DFT results

With r²SCAN, we obtain for the (111) surface of Fe6AlGe in P4/mmm a work function Φ of 4.31 eV.
Calculations on Ba6SnNb4O18 in R-3m (element: O, hole: whole) with r2SCAN, with a whole hole yield a position of the first maximum in the first derivative of the full-core-hole O K-edge XAS spectrum of 530.7 eV, a position of the lowest-energy peak in the oxygen K-edge X-ray absorption spectrum calculated with a full 1s core hole of 531.4 eV, an O K-edge XANES first-peak cross section (full core hole) of 0.873 Mb and an O K-edge XAS energy at maximum intensity, E_max (FCH) of 535.2 eV.
With r2SCAN+rVV10, we obtain for double perovskite strontium yttrium tantalate a V/N of 14.0 Å^3/atom. Experiment gives it a volume of 14.04 Å³/atom (293 K, diffraction).
Calculations on La5Ru2 in C2/c with r²SCAN yield a formation energy per atom of -0.29 eV/atom.
Calculations on K9Y3Si12O32F2 in P-1 with r²SCAN yield a shear modulus of elasticity of 34 GPa and an elastic modulus of 86 GPa.
Calculations on Ag2HgSiTe4 in I-42m with r2SCAN+rVV10 yield a ρ of 6.40 g/cm³, a ΔE vs. competing phases of 15 meV per atom and an atomization energy per atom of 2.84 eV/atom.
Calculations on BaLa3MgAlO8 in Amm2 with r²SCAN yield a ρ of 6.39 g/cm³, a ΔE vs. competing phases of 35 meV per atom and an atomization energy per atom of 6.40 eV/atom.
Calculations on interstitial Mg in Ca5Zr3F22 in P21212 with the study of a defect (r2SCAN, against HSE06's band edges) yield a defect formation enthalpy at mid-gap E_F under the growth conditions most favourable to the defect of -2.63 eV and a midgap interstitial formation energy E_form relative to the elemental phase of -3.87 eV.
Calculations on FeCo8 in I4/mmm with r²SCAN yield a formation energy per atom of -0.01 eV/atom.
With HSE06, we obtain for barium nitridoborate (Ba3B2N4) in P212121 a calculated VBM–CBM gap of 3.56 eV.
With r²SCAN, we obtain for BaPt2P3 in P21/c a formation energy per atom of -1.04 eV/atom.
Calculations on La2MoO6 in I-42m with G0W0@r2SCAN yield a calculated electronic energy gap E_g in the G0W0 approximation of 5.79 eV. In the lab, it shows a band gap of 3.65 eV (powder, absorption edge from reflection spectrum).
With r²SCAN, we obtain for TiTa2C2 in C2/c a shear modulus of elasticity of 105 GPa and an elastic modulus of 275 GPa.
Calculations on Ti2VIn in P4/mmm with r2SCAN+rVV10 yield a highest magnetic moment on any atom of 1.50 μB, a μ_0M_s of 0.00 T, a magnitude of the spin polarization at the Fermi level of 0.00 % and a lowest energy among non-FM spin configurations, referenced to FM of -20 meV per magnetic atom.
With PBEsol, we obtain for the (001) surface of CaTi2O5 in Pmmn a γ_surf of 0.74 J m⁻².
With HSE06, as a correction to r2SCAN, we obtain for Ba3W2O9(01-12) in R-3c an electron affinity χ calculated with HSE06 of 1.97 eV and a HSE06 ionization potential of 7.10 eV.
Calculations on Ta2NbS6 in C2/m with r2SCAN+D4 yield a barrier height for layer gliding of 2.18 meV/Å² and an energy barrier for interlayer sliding at the more resistant gap if two exist of 2.18 meV/Å².
With r2SCAN+rVV10, we obtain for Pb3CoSn12Te16 in R3m a formation energy per atom of -0.28 eV/atom.
With r²SCAN, we obtain for DyIr2Si2 in P4/nmm a shear modulus of elasticity of 71 GPa and an elastic modulus of 190 GPa.
Calculations on SrMn3(PO4)3(010) in Imma with r2SCAN+U yield an energy of adsorption of H2O at a metal or metalloid ion site of -0.98 eV, an energy of adsorption of CO at a metal or metalloid ion site of -0.28 eV and a cation-site adsorption energy of CO relative to that of H2O of 0.70 eV.
With RPBE, we obtain for Y2Ni5Cu5(120) in Pmmm (spin-restricted) a γ_surf of 1.39 J m⁻².
With r²SCAN, we obtain for Li24Nb7WO28 in P1 a total magnetic moment per atom of 0.00 Bohr magnetons per atom.
With HSE06, we obtain for Ce2Nd2O7 in Fd-3m (remark: 4f levels left out) a calculated minimum direct band gap of 3.85 eV.
With r²SCAN, we obtain for Co3Ni8(113) in C2/m (remark: on (113), next to Co and Ni) a r²SCAN co-adsorption energy of adjacent H2S fragments of -2.87 eV.
Calculations on Mg4Fe3SnP16O48 in P-1 with r2SCAN+U yield a shear modulus of elasticity of 38 GPa and an elastic modulus of 95 GPa.
Calculations on Co9Si4 in I4/mcm with r²SCAN yield a V/N of 12.7 Å^3/atom.
With r²SCAN, we obtain for a dilute Re solute in Hf2Ti2N3 in C2/m a Re solution enthalpy of 2.26 eV, an E_sol(Re) at the solubility limit of 2.75 eV and a V(cell with one Re solute) − V(pristine cell) of -1.8 Å^3.
With r2SCAN+rVV10, we obtain for Y6Sb5Te(131) in C2/m a γ_surf of 0.71 J m⁻².
With r²SCAN, we obtain for CaGa2H2(0001) in P-3m1 a work function Φ of 1.76 eV.
Calculations on MnGa in R-3m with r²SCAN yield a total magnetic moment per atom of 0.00 Bohr magnetons per atom.
With r2SCAN+rVV10, we obtain for Li2Tl2GeTe4(100) in Fmm2 an electron affinity at the semilocal level of 4.01 eV and an ionization potential (semilocal DFT) of 4.76 eV.
With r2SCAN+rVV10, we obtain for Zr2Te3 in R-3 a ρ of 6.62 g/cm³, a ΔE vs. competing phases of 2 meV per atom, an atomization energy per atom of 4.97 eV/atom and a N(E_F) of 0.43 per eV per atom.